{"formula": "Ag2MgSnS4", "sg": "I-4", "xc": "r²SCAN+rVV10", "cell volume per atom [A^3/atom]": 23.6}
{"formula": "HgAl2O4", "sg": "Fd-3m", "xc": "r²SCAN", "cell volume per atom [A^3/atom]": 10.8}
{"formula": "HfNbO4", "sg": "#65", "xc": "r²SCAN+rVV10", "cell volume per atom [A^3/atom]": 12.2}
{"formula": "stannite-type Cu2HgSiTe4", "xc": "HSEsol", "cell volume per atom [A^3/atom]": 27.2}
{"formula": "PbCO3", "sg": "#155", "xc": "rev-vdW-DF2", "cell volume per atom [A^3/atom]": 15.1, "expt.": "PbCO3 (Pnma): volume 13.50 Å³/atom (diffraction)"}
{"formula": "SrAuAl4", "sg": "#63", "xc": "r²SCAN", "cell volume per atom [A^3/atom]": 20.3}
{"formula": "Na2CuTiO4", "sg": "#12", "xc": "r²SCAN+U", "cell volume per atom [A^3/atom]": 10.6}
{"formula": "LiCaYPd2", "sg": "#62", "xc": "GGA-PBEsol", "cell volume per atom [A^3/atom]": 21.7}
{"formula": "YTiRuO6", "sg": "C2/m", "xc": "r²SCAN", "cell volume per atom [A^3/atom]": 12.2}
{"formula": "Sr4LaPt2", "sg": "#2", "case": "treated as non-magnetic", "xc": "r²SCAN", "cell volume per atom [A^3/atom]": 36.1}
{"formula": "α-Mg3N2", "xc": "HSE", "cell volume per atom [A^3/atom]": 12.2}
{"formula": "K2RuOsO6", "sg": "#146", "xc": "r²SCAN+rVV10", "cell volume per atom [A^3/atom]": 14.5}
{"formula": "CuAuWTe4", "sg": "#11", "xc": "r²SCAN", "cell volume per atom [A^3/atom]": 27.7}
{"formula": "Bi6O6TeCl4", "sg": "#139", "xc": "HSE", "cell volume per atom [A^3/atom]": 19.7}
{"formula": "Al2Ti2GeO9", "sg": "#15", "xc": "HSEsol", "cell volume per atom [A^3/atom]": 9.3}
{"formula": "Mg3Nb2N5", "sg": "#12", "xc": "r²SCAN", "cell volume per atom [A^3/atom]": 10.3}
{"formula": "K2GeO3", "sg": "#36", "xc": "r²SCAN0", "cell volume per atom [A^3/atom]": 17.8}
{"formula": "Ge4SbTe4", "sg": "P3m1", "xc": "r²SCAN+rVV10", "cell volume per atom [A^3/atom]": 27.6}
{"formula": "Zn4Se5", "sg": "#5", "xc": "r²SCAN+rVV10", "cell volume per atom [A^3/atom]": 23.1}
{"formula": "CsPdH3", "sg": "Immm", "xc": "r²SCAN+rVV10", "cell volume per atom [A^3/atom]": 19.4}
{"formula": "W4As2Se11", "sg": "P3", "xc": "r²SCAN+rVV10", "cell volume per atom [A^3/atom]": 24.9}
{"formula": "Cs2Cr3Te4", "sg": "#15", "xc": "r²SCAN", "cell volume per atom [A^3/atom]": 36.7}
{"formula": "KMgHF2", "sg": "#10", "xc": "r²SCAN+rVV10", "cell volume per atom [A^3/atom]": 12.5}
{"formula": "Ba5Pt2W2O15", "sg": "#150", "case": "treated as non-magnetic", "xc": "r²SCAN", "cell volume per atom [A^3/atom]": 13.8}